DFT results

rigid-ion Morse (force field) run on cubic perovskite SrZrO₃, +3% (111) biaxial strain finished: volume = 14.8 Å³/atom [measured: unstrained SrZrO3 (Pnma): volume = 13.79 Å³/atom (diffraction)]
DFT-PBE run on wurtzite InSb (remark: doubtful) finished: GH = 17.88 GPa, Young's modulus (Voigt–Reuss–Hill average) = 46.23 GPa, elastic stiffness coefficient c11 = 62.17 GPa, elastic stiffness coefficient c12 = 30.12 GPa, elastic stiffness coefficient c13 = 18.40 GPa, elastic stiffness coefficient c33 = 76.95 GPa [measured: InSb (F-43m): shear modulus = 22.1 GPa (isotropic average of measured elastic constants); InSb (zincblende, F-43m): Young's modulus = 61.9 GPa (isotropic polycrystal average)]
RPBE run on Al2 O2 Se1 (#139) finished: volume = 12.9 Å³/atom
DFT-PBEsol run on NbSiC2 (P3m1) finished: volume = 12.1 Å³/atom
DFT-PBEsol run on Mo1 N2 Zr1 (#174) finished: ρ = 7.831 g/cm3, average nearest-neighbour interatomic distance = 2.113 angstrom, cell length a = 5.214 angstrom, c lattice constant = 5.816 angstrom, mean bond length between the Mo site and its 6 nearest neighbours = 2.131 angstrom
DFT (LDA) run on ilmenite-type ZnGeO₃ (#148) finished: directional harmonic mean hole mass ⟨1/mh*⟩⁻¹ = 2.563 m_0
DFT-PBEsol run on gamma-Y₂Si₂O₇ (#14), -2.25% (001) biaxial strain finished: conduction-band effective mass = 0.52 m_0
DFT-PBEsol run on Nb1 P1 (#225) finished: heat of formation = -0.69 eV atom⁻¹
PBE+D3(BJ) run on Hf1 S8 W3 (#187), -2% (0001) biaxial strain finished: out-of-plane strain ε⊥ for the (0001) orientation = 0.572 %
DFT-PBEsol run on Al1 As1 In1 Sb1 (#160) finished: frequency of the lowest Γ-point optical mode (negative values denote imaginary frequencies) = 44.34 cm⁻¹
DFT-PBEsol run on S4 Ti1 Zr1 (#115) finished: calculated band gap = 0.18 eV
DFT-PBEsol run on Fe1 Hf2 K1 O6 (#47) finished: net magnetic moment μ = 0.37 Bohr magnetons per atom
DFT-PBE run on Hf1 O8 Si1 Zr2 (#119), using the Zr₂TiSiO₈ cell parameters finished: conduction-band effective mass = 1.25 m_0
DFT (LDA) run on YCd2InO5 (P63/mmc) (remark: doubtful: it includes the strain energy of another functional's geometry) finished: heat of formation = -2.12 eV atom⁻¹
PET-OMat-S (machine-learned potential) run on Ge1 O8 Si3 (#143), +1% (10-10) biaxial strain finished: E(ε) − E(0) = 1.159 meV atom⁻¹, average in-plane stress (tensile positive) = 2.304 GPa
PET-OMAD-S (machine-learned potential) run on Al1 As1 Sc1 Ta1 (#59) finished: heat of formation = -0.38 eV atom⁻¹
rigid-ion Morse (force field) run on Ge1 Mg1 O3 (#155), +1.6% (11-20) biaxial strain finished: volume = 10.0 Å³/atom [measured: unstrained Ge1 Mg1 O3 (C2/c): volume = 10.88 Å³/atom (293 K, diffraction)]
MACE-MPA-0 (machine-learned potential) run on InGa4As5 (I-4) finished: volume = 24.9 Å³/atom
DFT-PBEsol run on O6 Pb1 Ru2 Sr1 (#38) finished: cell length a = 7.398 angstrom, b-axis length = 3.217 angstrom, c lattice constant = 10.08 angstrom, ρ = 8.207 g/cm3, average nearest-neighbour interatomic distance = 2.088 angstrom, shortest Ru–neighbor distance in the first coordination shell = 1.931 angstrom
optB88-vdW run on B1 N1 (#187) (remark: without LO-TO splitting) finished: ω_max(Γ) = 1375 cm⁻¹ [measured: B1 N1 (hexagonal, AA' stacking, P63/mmc): highest zone-centre phonon = 1367 cm⁻¹ (infrared spectroscopy)]
rVV10 run on Co2Au3In3 (P3m1), -1.5% uniaxial strain along [0001] finished: volume = 21.6 Å³/atom
SevenNet-l3i5 (machine-learned potential) run on Al3 Cu1 In2 O8 (#8) finished: compression modulus = 147 GPa
DFT (LDA) run on CoCu (Fd-3m) finished: net magnetic moment μ = 0.81 Bohr magnetons per atom
rSCAN run on Al3PAs2 (Cmc21), +3% uniaxial strain along [010] finished: directional harmonic mean hole mass ⟨1/mh*⟩⁻¹ = 0.363 m_0, E(ε) − E(0) = 7.599 meV atom⁻¹, uniaxial stress (+ tensile, − compressive) = 3.706 GPa
DFT (r2SCAN) run on ScAu2FeO4 (C2/m) (remark: doubtful) finished: calculated band gap = 0.42 eV
PET-OMat-S (machine-learned potential) run on As5 Co3 Ni1 Sb3 (#6) finished: frequency of the lowest Γ-point optical mode (negative values denote imaginary frequencies) = 64.92 cm⁻¹
DFT-PBEsol run on CoAuSn8 (C222), on the lattice of PdAuSn8 finished: D(E) averaged from about 0.2 eV below to about 0.2 eV above EF = 0.402 states/eV per atom
revTPSS run on Ag1 Li3 (#225) finished: D(E) averaged from about 0.2 eV below to about 0.2 eV above EF = 0.383 states/eV per atom, Fermi velocity averaged over the Fermi surface = 7.435 10⁵ m/s
PBE+U run on Ba1 Cr1 O5 Sr2 (#140) finished: cell length a = 7.084 angstrom, c lattice constant = 11.49 angstrom
PBE+D3(BJ) run on Re2 S3 Se1 (#156) finished: elastic stiffness coefficient c33 = 74.34 GPa, elastic stiffness coefficient c44 = 23.38 GPa, Poisson's ratio (Voigt–Reuss–Hill average) = 0.249
DFT-PBEsol run on Cu2 Se1 (#224), at 3 gigapascals finished: calculated Eg^dir = 1.611 eV [measured: Cu2 Se1 (fluorite, Fm-3m) at ambient pressure: band gap = 1.2 eV (300 K, direct, uncertain)]
DFT-PBEsol run on C1 N2 Sr6 Te1 (#123), at 3 gigapascals finished: ΔV/V = -5.410 %